Simulation summary

Compound & Space group & Case & Theory & Remark & Result & experiment \\
\hline
CoAsO$_4$ & C2/m & - & MACE-MPA-0+D3(BJ) (machine-learned potential) & without LO-TO splitting & top zone-centre optical mode 604 cm-1 & - \\
Ruddlesden-Popper Ba$_2$SnO$_4$ & I4/mmm & - & GW (G₀W₀@HSE06) & - & theoretical E$_g$ (direct) 5.339 eV & - \\
TaNb$_2$TiC$_4$ & P3m1 & - & PET-OMat-S (machine-learned potential) & doubtful: the cell is unstable against strain in DFT & elastic stiffness c11 241.7 GPa; elastic stiffness c12 308.3 GPa; elastic stiffness c13 83.43 GPa; elastic stiffness c33 281.4 GPa; elastic stiffness c44 95.02 GPa & - \\
YBiO4 & I41/amd & - & MACE-MPA-0 (machine-learned potential) & - & atomic volume 16.2 A^3/atom & - \\
SrTiO$_3$ & P2$_1$/m & - & DFT (PBEsol) & - & formation energy per atom -3.21 eV per atom & SrTiO3 (Pm-3m): formation enthalpy = -1671 kJ/mol, or -3.463 eV/atom (298 K, Kubaschewski's thermochemical tables) \\
ScBi$_2$SbSe$_2$Te$_4$ & Pm & - & mBJ & - & direction-averaged hole mass m$_h$ (harmonic mean) 1.220 mₑ & - \\
HfTe & I4$_1$md & - & DFT (r2SCAN) & - & lattice constant a 3.789 Å; lattice parameter c 13.10 Å; density 10.81 g/cm^3; mean nearest-neighbour (NN) spacing 2.891 Å; average bond length from Te to its 6 closest atoms 2.892 Å & - \\
BeZnTeSe & Pmc2$_1$ & - & GW (G₀W₀@PBE) & - & theoretical band gap 2.58 eV & - \\
LuC$_8$ & P6/mmm & - & DFT (PBEsol) & - & bulk modulus B 198 GPa & - \\
Cs$_2$Cd$_2$SSe$_2$ & C2/m & (100) in-plane biaxial strain of +2%, no out-of-plane cell relaxation & DFT (PBEsol) & - & energy difference ΔE with respect to the unstrained lattice 3.942 meV/atom; average in-plane stress (tensile positive) 0.901 GPa & - \\
MgCdCuInSe$_4$ & Cm & - & hybrid DFT (HSE06) & - & m$_e$* 0.13 mₑ & - \\
Y$_3$AsBi$_2$ & P$\bar{3}$m1 & using the Y$_3$PBi$_2$ cell parameters & MACE-MPA-0 (machine-learned potential) & - & lowest optical-branch frequency at the BZ center (negative for an imaginary mode) 71.21 cm-1 & - \\
Sr$_2$CN$_2$F$_2$ & P$\bar{3}$m1 & +0.5% strain applied along the [1$\bar{1}$00] axis & optPBE-vdW & - & energy difference ΔE with respect to the unstrained lattice 0.060 meV/atom; uniaxial stress (tension positive) 0.333 GPa & - \\
GeSe2 & Fdd2 & - & DFT (PBEsol) & - & theoretical band gap 1.38 eV & GeSe2 (amorphous): optical gap = 2.2 eV (optical absorption) \\
TiAuGa & F$\bar{4}$3m & - & DFT (PBEsol) & - & atomic volume 18.2 A^3/atom & - \\
SbGaO2S & P4mm & - & vdW-DF2 & - & elastic stiffness c44 -51.29 GPa & - \\